Calculated properties

A free-standing 2D crystal of InGe2SbS5 (+2.4% equibiaxial in-plane strain) was studied in GLLB-SC (remark: doubtful), where its direction-averaged hole mass mh (harmonic mean) equals 0.825 m0.
HfZrGeSiO8 (space group I-4) was studied in PET-MAD-S 1.6 (machine-learned potential), where its cell volume per atom equals 10.1 Å³/atom.
HfPtS4 (hafnium platinum sulfide) (space group #10) (biaxial ε∥ = +0.8%, (100) plane) was studied in PBE+D3(BJ), where its lowest zone-center optical phonon frequency (negative if imaginary) equals -81.69 cm⁻¹.
InGaAl2N4 (indium gallium aluminum nitride) (space group #6) (biaxial ε∥ = +2.4%, (010) plane) was studied in HSE06@PBE, where its calculated Eg (direct) equals 2.462 eV.
rhombohedral BiAlO3 (space group #161) (-1.2% uniaxial strain parallel to [0001]) was studied in PBEsol, where its calculated energy gap equals 2.79 eV.
Within HSE06@PBE, SnCdS2 (tin cadmium sulfide) (space group #166) is found to have a calculated Eg (direct) of 1.151 eV.
K2MgH4 (potassium magnesium hydride) (space group #139) (biaxial ε∥ = +1.2%, (001) plane) was studied in PBE+D3(BJ), where its energy relative to the unstrained structure equals 0.784 meV per atom and its average in-plane stress (tensile positive) equals 0.666 GPa.
In the lab, unstrained CuBr (F-43m) shows a highest zone-centre phonon of 135 cm⁻¹ (77 K, inelastic neutron scattering). gamma-cuprous bromide (+0.8% uniaxial strain parallel to [110]) was studied in PBEsol (remark: without LO-TO splitting), where its highest Γ-point phonon frequency equals 145 cm⁻¹.
Ti2CdPb (space group Pmmm) (-0.75% biaxial strain in the (001) plane) was studied in r2SCAN+rVV10, where its calculated energy gap equals 0.00 eV.
Within r2SCAN, Sc3InAlN5 (scandium indium aluminum nitride) (space group #8) (in the unit cell of Sc3GaAlN5) is found to have a calculated Eg (direct) of 1.731 eV.
Experiment gives unstrained TiO2 (anatase, I41/amd) a smallest direct gap of 3.5 eV. Within LDA, TiO2 (space group P6422) (-3% biaxial strain in the (0001) plane, other dimensions held) is found to have a calculated Eg (direct) of 3.775 eV.
Al5As4Sb (space group #119) (biaxial ε∥ = +1%, (001) plane) was studied in PBEsol, where its lowest zone-center optical phonon frequency (negative if imaginary) equals 57.69 cm⁻¹.
Within PBEsol, MgPb2S2Se (space group P3m1) is found to have a cell volume per atom of 30.4 Å³/atom.
SnMoO4F2 (space group #47) was studied in WC, where its cell volume per atom equals 15.4 Å³/atom.
Within r2SCAN, intermetallic SrGaSn (space group #194) is found to have a calculated energy gap of 0.00 eV.
Within PBE, intermetallic LaCrGa4 (space group #51) is found to have a lattice parameter along the a axis of 7.818 Å, a lattice constant b of 4.177 Å and a lattice constant c of 7.117 Å.
LiSbSe2 (space group #70) was studied in r2SCAN, where its lattice parameter along the a axis equals 7.996 Å, its lattice constant b equals 8.004 Å, its lattice constant c equals 11.52 Å, its calculated density equals 5.162 g/cm^3 and its average nearest-neighbor distance equals 2.829 Å.
Experimentally, unstrained SiC (alpha, wurtzite, P63mc) has an electron mass of 0.6 m_e (300 K). 27R-silicon carbide (biaxial ε∥ = +1%, (0001) plane) was studied in PBEsol, where its conduction-band effective mass equals 0.39 m0.
Within PBE, tungsten trisulphide (space group #113) is found to have a heat of formation of -0.24 eV/atom.
Within PBE+D3(BJ), antimony(III) telluride (space group #166) (biaxial ε∥ = -2%, (0001) plane) is found to have a lowest zone-center optical phonon frequency (negative if imaginary) of 51.82 cm⁻¹.
Within r2SCAN, TaMo2N3 (space group P63/mmc) is found to have a heat of formation of -0.68 eV/atom.
Ti4Ni4GeSi3 (space group #6) was studied in r2SCAN (remark: doubtful: it includes the strain energy of another functional's geometry), where its heat of formation equals -0.83 eV/atom.
Within PBE+D3(BJ), Sn2S3Se (space group #156) (biaxial ε∥ = +0.75%, (0001) plane) is found to have a lattice strain Δd/d0 of the (0001) planes of -0.642 %.
Within Tersoff (force field), GeSi3 (space group #156) (+2% (10-10) biaxial strain, out-of-plane dimension fixed) is found to have an energy relative to the unstrained structure of 10.90 meV per atom and an average in-plane stress (tensile positive) of 4.064 GPa.
Within LDA, BC2As (space group #25) (biaxial ε∥ = +1%, (100) plane) is found to have a D(E) averaged from about 0.2 eV below to about 0.2 eV above EF of 0.023 states/eV per atom, an energy relative to the unstrained structure of 3.528 meV per atom and an average in-plane stress (tensile positive) of 6.379 GPa.
In experiments on ZnSe (F-43m), the band gap is 2.8 eV (0 K). Within PBEsol, cubic zinc(II) selenide is found to have a calculated energy gap of 1.24 eV.
In the lab, LuBi2O4Cl (P4/mmm) shows a volume of 16.18 Å³/atom (diffraction). LuBi2O4Cl (space group #123) was studied in PBE, where its cell volume per atom equals 17.0 Å³/atom.
Ni6MoO12 (nickel molybdenum oxide) (space group #148) was studied in r2SCAN, where its magnetic moment equals 0.32 μB per atom.
Within r2SCAN+rVV10, PZT 50/50 (space group #123) (remark: doubtful: the differences between the cells may be largely numerical noise or rounding) is found to have a conduction-band effective mass of 0.81 m0.
A free-standing 2D crystal of Fe2AsI (uniaxial strain of +0.5% in the sheet plane, transverse to the shortest primitive vector) was studied in rVV10, where its magnetic moment equals 1.27 μB per atom.
L10 MnGa was studied in SevenNet-0 (machine-learned potential), where its heat of formation equals -0.15 eV/atom.
Within PBEsol, CoIn2TiN4 (space group P-6m2) is found to have a magnetic moment of 0.27 μB per atom.